First-principles data

InBO2 (P21) was studied in r2SCAN+rVV10, where its low-frequency dielectric constant equals 10.9.

Within r2SCAN meta-GGA, Ca4MgGe2N6 (Fddd) is found to have a formation enthalpy of -0.88 eV atom⁻¹.

ordered Sr0.5Ca0.5TiO3 (Pmc21) was studied in G0W0 with spin-orbit coupling, where its theoretical band gap equals 4.17 eV.

aluminum iodide (P21/c) was studied in r2SCAN+rVV10, where its V/N equals 40.9 Å3/atom. As measured, it has a volume of 41.17 Å³/atom (diffraction).

Within r2SCAN+rVV10, for the best-conducting or the mean polarisation, Li2BaBi2 (P4/nmm) is found to have an energy ħω_pl of the lowest plasma resonance (highest-conductivity or mean polarisation) of 2.00 eV.

Within GGA-PBEsol, Ti2B2C (P63/mmc) is found to have a formation enthalpy of -1.03 eV atom⁻¹.

NaPb2BiO6 (R3) was studied in HSE06 hybrid DFT, where its theoretical smallest direct gap equals 2.12 eV.

Li2P2S6 (C2/m) was studied in DFT-LDA, where its absorption length at 30.4 nm (TDDFT) equals 342.1 nm, its absorption length at 58.4 nm (TDDFT) equals 19.7 nm, its reflectance at a wavelength of 30.4 nm from time-dependent density functional theory equals 0.20 %, its reflectance at a wavelength of 58.4 nm from time-dependent density functional theory equals 8.3 % and its ratio of the absorption depth at 30.4 nm to that at 58.4 nm equals 17.3.

Within r2SCAN meta-GGA, Ba2SrSn2O7 (I4/mmm) is found to have a crystallographic density D_x of 6.52 g/cm³, an energy above the convex hull of competing phases of 15 meV/atom and a crystal binding energy relative to isolated atoms of 5.23 eV atom⁻¹.

KAu(BrO3)4 (P1) was studied in r2SCAN meta-GGA, where its electronic contribution to the dielectric constant from r2SCAN equals 3.14.

ZnNi2MnO6 (R3) was studied in r2SCAN+U, where its magnetic moment per atom equals 0.00 μ_B/atom.

Li3AgH (P4/mmm) was studied in r2SCAN meta-GGA, where its crystallographic density D_x equals 3.25 g/cm³, its crystal binding energy relative to isolated atoms equals 2.19 eV atom⁻¹ and its D(E_F) equals 0.24 per eV per atom.

Within r2SCAN+rVV10, RbNi2Se3 (R-3m) is found to have a min. optical phonon freq. of 53 cm⁻¹ and a highest optical phonon frequency for q → 0 including the nonanalytic term of 296 cm⁻¹.

Within HSE06 hybrid DFT, Zn2InSi2As5 (C2221) is found to have a theoretical smallest direct gap of 1.71 eV.

Nd8Ti8O19Se9 (Pm) was studied in r2SCAN meta-GGA, where its low-frequency dielectric constant equals 79.0.

Within r2SCAN meta-GGA, NaGa5Ti2O12 (Pbam) is found to have a low-frequency dielectric constant of 31.7.

Within r2SCAN meta-GGA, RhGaAl2 (P42/mnm) is found to have a formation enthalpy of -0.57 eV atom⁻¹.

Within r2SCAN, static, by perturbation theory, CaPtH6 (F-43m) is found to have a powder-averaged static SHG coefficient of 4.10 pm/V and a largest static nonlinear optical coefficient d for parallel polarisations of 5.60 pm/V.

Within r2SCAN+rVV10, KTa3Te3 (P21/m) is found to have a magnetic moment per atom of 0.00 μ_B/atom.

Th2IrC2 (I4/mmm) was studied in vdW-DF3-opt2, where its magnetic moment per atom equals 0.00 μ_B/atom.

Within r2SCAN meta-GGA, NbMo5 (P-3m1) is found to have a V/N of 16.0 Å3/atom.

Within r2SCAN with the coupling to phonons, ScCuCd (P-62m) is found to have a Sommerfeld constant γ from r2SCAN of 7.75 mJ/(mol K²).

Cs2PtO (P-3m1) was studied in HSE06 hybrid DFT, where its V/N equals 27.6 Å3/atom.

LiLaGe2 (Pnma) was studied in r2SCAN meta-GGA, where its formation enthalpy equals -0.78 eV atom⁻¹.